With MACE-MPA-0 (machine-learned potential), we obtain for tetragonal PbCO4 [No. 125] a second-order elastic constant C44 of 16.16 GPa.
With PET-OMAD-S (machine-learned potential), we obtain for tetragonal B4AsPN2 [No. 111] a second-order elastic constant C44 of 198.5 GPa, a Poisson's ratio (Hill) of 0.195, a Vickers hardness predicted by an empirical model of 24.35 GPa, a speed of sound (longitudinal, polycrystalline) of 10.24 km s⁻¹, a transverse elastic wave velocity in the polycrystal of 6.304 km s⁻¹ and a Debye temperature (elastic) of 993.3 K.
With PET-OMat-S (machine-learned potential), we obtain for trigonal Be2Zn2SeSTe2 [No. 156] a second-order elastic constant C44 of 25.89 GPa.
With PET-OMat-S (machine-learned potential), we obtain for hexagonal Ca3SeTe2 [No. 187] a second-order elastic constant C44 of 20.85 GPa, a Poisson's ratio (Hill) of 0.259, a speed of sound (longitudinal, polycrystalline) of 4.108 km s⁻¹, a transverse elastic wave velocity in the polycrystal of 2.342 km s⁻¹ and a Debye temperature (elastic) of 246.8 K.
Calculations on rhombohedral KRbPb2O3 [No. 166] with MACE-MPA-0 (machine-learned potential) yield a second-order elastic constant C44 of 6.14 GPa, a Poisson's ratio (Hill) of 0.210, a speed of sound (longitudinal, polycrystalline) of 2.473 km s⁻¹, a transverse elastic wave velocity in the polycrystal of 1.498 km s⁻¹ and a Debye temperature (elastic) of 166.4 K.
With MACE-MPA-0 (machine-learned potential), we obtain for tetragonal Ba2RuSnO6 [No. 123] a second-order elastic constant C44 of 78.01 GPa, a Poisson's ratio (Hill) of 0.278, a speed of sound (longitudinal, polycrystalline) of 5.884 km s⁻¹, a transverse elastic wave velocity in the polycrystal of 3.265 km s⁻¹ and a Debye temperature (elastic) of 448.0 K.
Calculations on trigonal MnFePtNi9 [No. 156] with PET-OMat-S (machine-learned potential) yield a second-order elastic constant C44 of 74.58 GPa, a Poisson's ratio (Hill) of 0.297, a speed of sound (longitudinal, polycrystalline) of 5.543 km s⁻¹, a transverse elastic wave velocity in the polycrystal of 2.976 km s⁻¹ and a Debye temperature (elastic) of 438.2 K.
With PET-OMat-S (machine-learned potential), we obtain for KLiSnN2 [P-4m2] a second-order elastic constant C44 of 6.10 GPa and a Poisson's ratio (Hill) of 0.320.
Calculations on rhombohedral TiMoCN [No. 160] with SevenNet-0 (machine-learned potential) yield a second-order elastic constant C44 of 69.96 GPa, a Poisson's ratio (Hill) of 0.395, a speed of sound (longitudinal, polycrystalline) of 6.929 km s⁻¹, a transverse elastic wave velocity in the polycrystal of 2.882 km s⁻¹ and a Debye temperature (elastic) of 450.4 K.
With PET-OMat-S (machine-learned potential), we obtain for hexagonal NbWCo6 [No. 187] a second-order elastic constant C44 of 109.1 GPa.
Calculations on Mg5S4Se [R3m] with MACE-MPA-0 (machine-learned potential) yield a second-order elastic constant C44 of 16.27 GPa.
Calculations on CdO [P63/mmc] with PBEsol yield a second-order elastic constant C44 of 12.29 GPa.
With PBEsol, we obtain for NiSi2 [Fm-3m] a second-order elastic constant C44 of 74.89 GPa.
Calculations on trigonal InGa2PAs2 [No. 156] with PET-OMAD-S (machine-learned potential) yield a second-order elastic constant C44 of 29.03 GPa, a Poisson's ratio (Hill) of 0.280, a Vickers hardness predicted by an empirical model of 4.888 GPa, a speed of sound (longitudinal, polycrystalline) of 4.559 km s⁻¹, a transverse elastic wave velocity in the polycrystal of 2.520 km s⁻¹ and a Debye temperature (elastic) of 291.4 K.
With PBE, we obtain for NbNiSi [F-43m] a second-order elastic constant C44 of 74.63 GPa, a Poisson's ratio (Hill) of 0.325, a speed of sound (longitudinal, polycrystalline) of 6.420 km s⁻¹, a transverse elastic wave velocity in the polycrystal of 3.272 km s⁻¹ and a Debye temperature (elastic) of 440.9 K.
Calculations on trigonal CaGaAl2As [No. 156] with PET-OMAD-S (machine-learned potential) yield a second-order elastic constant C44 of 24.14 GPa, a Poisson's ratio (Hill) of 0.306, a speed of sound (longitudinal, polycrystalline) of 4.808 km s⁻¹, a transverse elastic wave velocity in the polycrystal of 2.544 km s⁻¹ and a Debye temperature (elastic) of 305.4 K.
With MACE-MPA-0 (machine-learned potential), we obtain for rhombohedral VTaGe2 [No. 166] a second-order elastic constant C44 of 113.7 GPa, a Poisson's ratio (Hill) of 0.323, a speed of sound (longitudinal, polycrystalline) of 4.697 km s⁻¹, a transverse elastic wave velocity in the polycrystal of 2.402 km s⁻¹ and a Debye temperature (elastic) of 313.8 K.
Calculations on RhCo4Ni [P3m1] with PET-OMat-S (machine-learned potential) yield a second-order elastic constant C44 of 87.10 GPa, a Poisson's ratio (Hill) of 0.261, a speed of sound (longitudinal, polycrystalline) of 5.785 km s⁻¹, a transverse elastic wave velocity in the polycrystal of 3.292 km s⁻¹ and a Debye temperature (elastic) of 481.8 K.
With MACE-MPA-0 (machine-learned potential), we obtain for trigonal Cd6S2Se3Te [No. 156] a second-order elastic constant C44 of 11.56 GPa, a Poisson's ratio (Hill) of 0.352, a speed of sound (longitudinal, polycrystalline) of 3.373 km s⁻¹, a transverse elastic wave velocity in the polycrystal of 1.610 km s⁻¹ and a Debye temperature (elastic) of 173.6 K.
Calculations on InGa2AlO6 [R3] with SevenNet-0 (machine-learned potential) yield a second-order elastic constant C44 of 65.34 GPa, a Poisson's ratio (Hill) of 0.319, a speed of sound (longitudinal, polycrystalline) of 6.889 km s⁻¹, a transverse elastic wave velocity in the polycrystal of 3.550 km s⁻¹ and a Debye temperature (elastic) of 542.1 K.
Calculations on cubic InC [No. 225] with r2SCAN yield a second-order elastic constant C44 of 59.07 GPa, a Poisson's ratio (Hill) of 0.304, a speed of sound (longitudinal, polycrystalline) of 5.457 km s⁻¹, a transverse elastic wave velocity in the polycrystal of 2.897 km s⁻¹ and a Debye temperature (elastic) of 402.0 K.
Calculations on HfNb4C2N3 [R3m] with PET-OMat-S (machine-learned potential) yield a second-order elastic constant C44 of 162.2 GPa, a Poisson's ratio (Hill) of 0.293, a speed of sound (longitudinal, polycrystalline) of 7.009 km s⁻¹, a transverse elastic wave velocity in the polycrystal of 3.790 km s⁻¹ and a Debye temperature (elastic) of 559.4 K.
With PET-OMat-S (machine-learned potential), we obtain for trigonal Ti2W2AlC3 [No. 156] a second-order elastic constant C44 of 143.2 GPa, a Poisson's ratio (Hill) of 0.232, a speed of sound (longitudinal, polycrystalline) of 6.571 km s⁻¹, a transverse elastic wave velocity in the polycrystal of 3.882 km s⁻¹ and a Debye temperature (elastic) of 558.4 K.
With MACE-MPA-0 (machine-learned potential), we obtain for rhombohedral Mn2Ni4CdGa [No. 166] a second-order elastic constant C44 of 41.80 GPa, a Poisson's ratio (Hill) of 0.367, a speed of sound (longitudinal, polycrystalline) of 4.772 km s⁻¹, a transverse elastic wave velocity in the polycrystal of 2.184 km s⁻¹ and a Debye temperature (elastic) of 310.9 K.
With SevenNet-l3i5 (machine-learned potential), we obtain for CuGaOS [P3m1] a second-order elastic constant C44 of 20.93 GPa, a Poisson's ratio (Hill) of 0.385, a speed of sound (longitudinal, polycrystalline) of 4.383 km s⁻¹, a transverse elastic wave velocity in the polycrystal of 1.898 km s⁻¹ and a Debye temperature (elastic) of 257.4 K.
Calculations on rhombohedral InBP2 [No. 160] with PET-OMat-S (machine-learned potential) yield a second-order elastic constant C44 of 46.35 GPa, a Poisson's ratio (Hill) of 0.268, a Vickers hardness predicted by an empirical model of 6.659 GPa, a speed of sound (longitudinal, polycrystalline) of 5.716 km s⁻¹, a transverse elastic wave velocity in the polycrystal of 3.218 km s⁻¹ and a Debye temperature (elastic) of 404.6 K.
Calculations on rhombohedral CaZnO2 [No. 160] with MACE-MPA-0+D3(BJ) (machine-learned potential) yield a second-order elastic constant C44 of 10.38 GPa and a Poisson's ratio (Hill) of 0.405.
With PBEsol, we obtain for InP [P63mc] (on the lattice of InAs) a second-order elastic constant C44 of 25.79 GPa, a Poisson's ratio (Hill) of 0.193, a speed of sound (longitudinal, polycrystalline) of 4.306 km s⁻¹, a transverse elastic wave velocity in the polycrystal of 2.656 km s⁻¹ and a Debye temperature (elastic) of 287.1 K. When InP (zincblende, F-43m) is measured, the Poisson's ratio is 0.37 (single crystal, 300 K, stress and strain within (111) plane, derived from measured elastic constants, ultrasound velocity). When unstrained InP (F-43m) is measured, the longitudinal speed of sound is 5.13 km/s. When unstrained InP (zincblende, F-43m) is measured, the transverse speed of sound is 3.1 km/s (300 K) and the Debye temperature is 321 K (300 K).
With AM05, we obtain for rocksalt VC [No. 225] a second-order elastic constant C44 of 197.8 GPa, a Poisson's ratio (Hill) of 0.215, a speed of sound (longitudinal, polycrystalline) of 10.27 km s⁻¹, a transverse elastic wave velocity in the polycrystal of 6.181 km s⁻¹ and a Debye temperature (elastic) of 987.7 K. In the lab, it shows a Poisson's ratio of 0.22 (298 K).
With CHGNet 0.3.0 (machine-learned potential), we obtain for tetragonal NbP [No. 109] a second-order elastic constant C44 of 39.21 GPa, a Poisson's ratio (Hill) of 0.393, a speed of sound (longitudinal, polycrystalline) of 5.723 km s⁻¹, a transverse elastic wave velocity in the polycrystal of 2.402 km s⁻¹ and a Debye temperature (elastic) of 319.9 K. As measured, it has a C44 of 109 GPa (tetragonal non-centrosymmetric, single crystal, 77 K, ultrasound pulse-echo).
With PBEsol, we obtain for 4H-Ge [No. 194] a second-order elastic constant C44 of 39.41 GPa, a Poisson's ratio (Hill) of 0.217, a Vickers hardness predicted by an empirical model of 6.845 GPa, a speed of sound (longitudinal, polycrystalline) of 4.871 km s⁻¹, a transverse elastic wave velocity in the polycrystal of 2.928 km s⁻¹ and a Debye temperature (elastic) of 340.0 K. As measured, Ge (Fd-3m) has a longitudinal speed of sound of 5.41 km/s, a transverse speed of sound of 3.18 km/s (298 K, quasi-isotropic) and a Debye temperature of 374 K. As measured, Ge (diamond, Fd-3m) has a Poisson's ratio of 0.27 (300 K) and a Knoop hardness of 780 kgf/mm² (300 K).
With vdW-DF-cx, we obtain for AuCu3-type YIn3 a second-order elastic constant C44 of 32.94 GPa, a Poisson's ratio (Hill) of 0.288, a speed of sound (longitudinal, polycrystalline) of 3.702 km s⁻¹, a transverse elastic wave velocity in the polycrystal of 2.022 km s⁻¹ and a Debye temperature (elastic) of 232.2 K.